Experimentally, FeP2O6 (C2/c) has a volume of 12.09 Å³/atom (295 K, diffraction). r2SCAN predicts that tetragonal FeP2O6 (I-42m, no. 121) has an average volume per atom of 17.8 Å³ per atom.
In experiments on Co3LuB2 (P6/mmm), the volume is 10.77 Å³/atom (diffraction). PBE gives hexagonal Co3LuB2 (P6/mmm, no. 191) an average volume per atom of 10.6 Å³ per atom.
PBE gives cubic Ru2LiSi (Fm-3m, no. 225) an average volume per atom of 12.2 Å³ per atom.
In the lab, Rb2Te3 (Pnma) shows a volume of 40.83 Å³/atom (diffraction). r2SCAN gives orthorhombic Rb2Te3 (Immm, no. 71) an average volume per atom of 40.4 Å³ per atom.
r2SCAN gives cubic CdS2O7 (Pa-3, no. 205) (spin-restricted) an average volume per atom of 15.9 Å³ per atom.
r2SCAN gives hexagonal V6TiGe6 (P6/mmm, no. 191) an average volume per atom of 14.8 Å³ per atom.
PBE predicts that rhombohedral FeTeI7 (R3m, no. 160) has an average volume per atom of 52.8 Å³ per atom.
r2SCAN predicts that Sr3Al2Si3 (P-62m) has an average volume per atom of 27.3 Å³ per atom.